First-principles data

DFT (PBEsol) run on Ag1 Al1 Ba1 H6 (#216) finished: mean atomic volume = 13 A^3/atom
SevenNet-0 (machine-learned potential) run on As1 Ir1 Sb1 (#14) finished: mean atomic volume = 20 A^3/atom
SevenNet-0 (machine-learned potential) run on Al1 Ru5 Ti4 (#123) finished: mean atomic volume = 14 A^3/atom
Stillinger-Weber (force field) run on ordered Cd₀.₅Hg₀.₅S (#115) finished: mean atomic volume = 25 A^3/atom
PET-OMAD-S+D3(BJ) (machine-learned potential) run on chalcopyrite BeCN₂ (#122) finished: mean atomic volume = 6 A^3/atom
MACE-MPA-0 (machine-learned potential) run on Ag5 Pt7 (#12) finished: mean atomic volume = 16 A^3/atom
SevenNet-l3i5 (machine-learned potential) run on C6 Co2 N1 P5 Sr6 (#6) finished: mean atomic volume = 23 A^3/atom
MACE-MPA-0 (machine-learned potential) run on hexagonal lanthana finished: mean atomic volume = 17 A^3/atom; vs expt.: La2O3 (Ia-3): volume = 18.62 Å³/atom (diffraction)
DFT (PBEsol) run on Sb5 Se1 Y6 (#12) finished: mean atomic volume = 28 A^3/atom
DFT (PBEsol) run on Ge1 Mn8 Os2 Si1 (#12) (remark: doubtful: it relaxed to a cell whose proportions differ from the given one's by over 8%) finished: mean atomic volume = 12 A^3/atom
PET-OMAD-S (machine-learned potential) run on Ge1 Sb2 Zr6 (#189) finished: mean atomic volume = 21 A^3/atom
DFT (PBEsol) run on Na2Li2PbSb2 (R-3m) finished: mean atomic volume = 25 A^3/atom